Ge5SiN8 in F-43m was studied in PBE0, where its calculated largest energy gap near the Fermi level equals 3.984 eV and its calculated energy gap between occupied and unoccupied states equals 3.984 eV. tetragonal MgZn4O5 in I-4 was studied in DFT-PBE, where its calculated largest energy gap near the Fermi level equals 1.358 eV and its calculated energy gap between occupied and unoccupied states equals 1.358 eV. Experiment gives Mg0.2Zn0.8O (wurtzite, P63mc) a band gap of 3.58 eV (film, 300 K, UV-Vis transmittance and reflectance). trigonal InAl7N8 in P3m1 was studied in DFT-r2SCAN, where its calculated largest energy gap near the Fermi level equals 1.862 eV and its calculated energy gap between occupied and unoccupied states equals 1.862 eV. A nanosheet of MoSe2 was studied in SCAN, where its calculated largest energy gap near the Fermi level equals 1.700 eV and its calculated energy gap between occupied and unoccupied states equals 1.700 eV. A neutral Nb vacancy (V_{Nb}) (site 1 of 2) in cubic Nb4Co4Sn3Pb in P-43m (24-atom host supercell) was studied in DFT-PBEsol, where its calculated largest energy gap near the Fermi level equals 0.528 eV and its calculated energy gap between occupied and unoccupied states equals 0.000 eV. orthorhombic Ca3SnH2 in Cmcm was studied in DFT-HSE06, where its calculated largest energy gap near the Fermi level equals 0.544 eV and its calculated energy gap between occupied and unoccupied states equals 0.544 eV. An As atom occupying a S lattice site (As_{S}) (site 1 of 2) in monoclinic InPS4 in C2 (+0.75% equibiaxial strain parallel to (100), As doping level 5%) was studied in DFT-PBEsol, where its calculated largest energy gap near the Fermi level equals 1.174 eV and its calculated energy gap between occupied and unoccupied states equals 0.501 eV. In the lab, undoped InPS4 (I-4) shows a band gap of 3.44 eV. Within DFT-PBE, a neutral N vacancy (next to 3 In and 3 Sc) in AlScInN3 in P3m1 (24-atom cell) is found to have a calculated largest energy gap near the Fermi level of 1.182 eV and a calculated energy gap between occupied and unoccupied states of 0.000 eV. A Cl atom occupying an O lattice site (Cl_{O}) (site 1 of 2) in tetragonal HfZrSi2O8 in I-4 (substituted fraction x = 1/16) was studied in DFT-PBEsol, where its calculated largest energy gap near the Fermi level equals 3.893 eV and its calculated energy gap between occupied and unoccupied states equals 0.063 eV. Within DFT-r2SCAN, a neutral Zn antisite on the Mg site (Zn_{Mg}) (site 1 of 2) in monoclinic Mg2Zn3O5 in Cm (30-atom host supercell) is found to have a calculated largest energy gap near the Fermi level of 1.941 eV and a calculated energy gap between occupied and unoccupied states of 1.941 eV. Experiment gives Zn0.6Mg0.4O (alloy, wurtzite, P63mc) an optical gap of 4.35 eV (film, 298 K, approximate, excitonic absorption edge, barrier layers, optical transmittance). An O atom occupying a N lattice site (O_{N}) in rhombohedral Sr2NCl in R-3m (14.3% O doping) was studied in DFT-PBE, where its calculated largest energy gap near the Fermi level equals 1.841 eV and its calculated energy gap between occupied and unoccupied states equals 0.000 eV. monoclinic SnGe3SSe3 in Pm was studied in HSE06@PBE, where its calculated largest energy gap near the Fermi level equals 1.154 eV and its calculated energy gap between occupied and unoccupied states equals 1.154 eV. Within DFT (LDA), a Sb atom occupying a Ge lattice site (Sb_{Ge}) in tetragonal GeCS4 in I-4 (substituted fraction x = 1/5) is found to have a calculated largest energy gap near the Fermi level of 0.677 eV and a calculated energy gap between occupied and unoccupied states of 0.082 eV. A neutral H interstitial (H_{i}) in cubic Ag3CuI4 in P-43m (32-atom host supercell) was studied in DFT-HSE06, where its calculated largest energy gap near the Fermi level equals 1.599 eV, its calculated energy gap between occupied and unoccupied states equals 0.714 eV, its total magnetic moment per cell equals 1 μB and its largest on-site spin moment equals 0.107 μB. SnPbSeTe in R3m was studied in DFT (LDA), where its calculated largest energy gap near the Fermi level equals 0.390 eV and its calculated energy gap between occupied and unoccupied states equals 0.390 eV. Within HSE06@PBE, B3PSb2 in P3m1 (under +1% of biaxial strain in the (0001) plane ({111} on the underlying cubic axes)) is found to have a calculated largest energy gap near the Fermi level of 1.107 eV and a calculated energy gap between occupied and unoccupied states of 1.107 eV. Within DFT-r2SCAN, a Sn atom occupying a P lattice site (Sn_{P}) in orthorhombic Ga3PAs2 in Imm2 (substituted fraction x = 1/5) is found to have a calculated largest energy gap near the Fermi level of 0.971 eV and a calculated energy gap between occupied and unoccupied states of 0.000 eV. Within rev-vdW-DF2, c-Si is found to have a calculated largest energy gap near the Fermi level of 0.590 eV and a calculated energy gap between occupied and unoccupied states of 0.590 eV. Experiment gives it a band gap of 1.11 eV (diamond, 298 K). Within HSE06+D3(BJ), N substituting for C (site 6 of 6) in TiSiC2 in P3m1 (1 in 24) is found to have a calculated largest energy gap near the Fermi level of 1.517 eV, a calculated energy gap between occupied and unoccupied states of 0.206 eV and a largest on-site spin moment of 0.095 μB. orthorhombic LiHS in Pcca was studied in DFT-HSE06, where its calculated largest energy gap near the Fermi level equals 4.667 eV and its calculated energy gap between occupied and unoccupied states equals 4.667 eV. trigonal Cd5HgS5Se in P31m was studied in DFT-HSE06, where its calculated largest energy gap near the Fermi level equals 1.770 eV and its calculated energy gap between occupied and unoccupied states equals 1.770 eV. A Sb atom occupying a S lattice site (Sb_{S}) in a sheet of Ge4Se3S (substituted fraction x = 1/4) was studied in DFT-HSE06, where its calculated largest energy gap near the Fermi level equals 0.997 eV, its total magnetic moment per cell equals 1 μB and its largest on-site spin moment equals 0.128 μB. Within DFT-PBEsol, a Sb atom occupying a S lattice site (Sb_{S}) in a sheet of ZrSSe (substituted fraction x = 1/12) is found to have a calculated largest energy gap near the Fermi level of 0.232 eV and a calculated energy gap between occupied and unoccupied states of 0.000 eV. smithsonite (ZnCO3) in R-3c was studied in mBJ, where its calculated largest energy gap near the Fermi level equals 6.109 eV and its calculated energy gap between occupied and unoccupied states equals 6.109 eV. Within DFT-PBEsol, monoclinic InGa2P2As in Cm is found to have a calculated largest energy gap near the Fermi level of 0.814 eV and a calculated energy gap between occupied and unoccupied states of 0.814 eV. Within DFT-PBEsol, an Al atom occupying a Si lattice site (Al_{Si}) (site 6 of 7) in monoclinic Ge3Si7 in Cm (substituted fraction x = 1/21) (remark: doubtful: the k-points may have missed a band edge, or a crossing of bands) is found to have a calculated largest energy gap near the Fermi level of 0.448 eV and a calculated energy gap between occupied and unoccupied states of 0.000 eV. As measured, Si0.70Ge0.30 (alloy, amorphous) has an optical gap of 1.5 eV (film, hydrogenated (a-Si1-xGex:H)). A Ta atom occupying a Hf lattice site (Ta_{Hf}) in tetragonal HfZrO4 in P-4m2 (substituted fraction x = 1/4) was studied in DFT-PBE (remark: doubtful: the moment doesn't fit the electron count, so bands are partly filled on this k-mesh), where its calculated largest energy gap near the Fermi level equals 3.821 eV and its calculated energy gap between occupied and unoccupied states equals 0.000 eV. Within DFT-r2SCAN, Bi substituting for Te (next to 3 Be and 1 Cd) in BeCd2Te3 in P3m1 (1 in 12) is found to have a calculated largest energy gap near the Fermi level of 1.534 eV and a calculated energy gap between occupied and unoccupied states of 0.000 eV. Within DFT (LDA), a Si atom occupying a Ga lattice site (Si_{Ga}) (site 1 of 2) in hexagonal GaSe in P-6m2 (substituted fraction x = 1/16) is found to have a calculated largest energy gap near the Fermi level of 0.351 eV and a calculated energy gap between occupied and unoccupied states of 0.000 eV. In experiments on undoped GaSe (P-6m2), the band gap is 2.1 eV (10 K, indirect gap). SnSi2Ge3 in I-4m2 was studied in DFT-r2SCAN, where its calculated largest energy gap near the Fermi level equals 0.429 eV and its calculated energy gap between occupied and unoccupied states equals 0.429 eV. Within PBE+D4, monoclinic Na6Cl5Br in C2/m is found to have a calculated largest energy gap near the Fermi level of 4.537 eV and a calculated energy gap between occupied and unoccupied states of 4.537 eV. A neutral O self-interstitial (O_{i}) in orthorhombic HfO2 in Pbca (24-atom host supercell) was studied in HSE06@PBE, where its calculated largest energy gap near the Fermi level equals 6.144 eV and its calculated energy gap between occupied and unoccupied states equals 6.144 eV. Experimentally, undoped HfO2 (amorphous) has a band gap of 5.7 eV (electron energy loss spectroscopy).